PBE+D3(BJ) gives PtTe4V (space group C2/m) (under uniaxial strain of -2.25% in the [001] direction) a unit-cell parameter a of 13.17 angstrom, a cell length b of 3.847 angstrom, a lattice parameter c of 6.711 angstrom, a ρ of 8.564 g/cm^3, an average nearest-neighbor distance of 2.689 angstrom and a minimum distance from Te to its nearest neighbors of 2.683 angstrom. RPBE gives AuCGeNb (space group R3m) (remark: doubtful: it includes the strain energy of another functional's geometry) a formation energy of 0.22 eV per atom. r2SCAN+rVV10 predicts that Al2BiLaO6 (space group P42/mcm) has a calculated band gap of 3.34 eV. optB88-vdW gives NbC (space group P-6m2) a lowest zone-center optical phonon frequency (negative if imaginary) of 471.9 cm⁻¹. PBEsol predicts that B4CdGa (space group Pmmm) has an atomic volume of 10.2 A^3/atom. MACE-MPA-0 (machine-learned potential) gives cubic perovskite O3PbZr (relaxed from Pm-3m) an energy per atom referenced to the I4/m structure of 28.68 meV/atom. r2SCAN+D4 predicts that Ga2SeS (space group P3m1) has a calculated minimum direct energy gap of 1.573 eV. r2SCAN predicts that MoS4Zr (space group Cmmm) has a distance from Mo to its farthest first-shell neighbor of 2.452 angstrom. Experiment gives CsCl (Pm-3m) a highest zone-centre phonon of 101 cm⁻¹ (film, far-infrared transmission). PBE gives α-CsCl (space group Pm-3m) (+1.5% biaxial strain in the (110) plane, other dimensions held) (remark: without LO-TO splitting) a highest phonon wavenumber at q = 0 (without LO–TO splitting) of 71 cm⁻¹. PBE gives MnFe2Co4Ni5 (space group Pmm2) (-0.8% biaxial strain in the (001) plane) an atomic volume of 11.1 A^3/atom. WC gives HfO6Pb2Sn (space group Pmm2) a calculated band gap of 2.63 eV. PBE predicts that O7Tl4V2 (space group P-3m1) (+2% uniaxial deformation along [1-100], cell otherwise fixed) has a hole effective mass (harmonic mean over directions) of 0.726 m_e, a strain energy of 0.873 meV/atom and a uniaxial normal stress (compression negative) of 0.668 GPa. r2SCAN predicts that Cs6MnO4 (space group P63mc) has a magnetic moment of 0.00 μB per atom. PBEsol gives T1-phase NaNbO3 (biaxial ε_∥ = -1.5%, (001) plane) (remark: doubtful) an average electron effective mass of 0.44 m_e. HSE03 predicts that InN2Sc (space group P4/mmm) (lattice fixed to that of YScN2) has a calculated minimum direct energy gap of 1.194 eV. Experiment gives Si0.5Ge0.5 (alloy, amorphous) an optical gap of 1.43 eV (film, hydrogenated a-Si,Ge:H, about 50 at.% Ge, magnetron sputtered, Tauc plot). WC predicts that SiGe (space group P3m1) has a calculated band gap of 0.36 eV.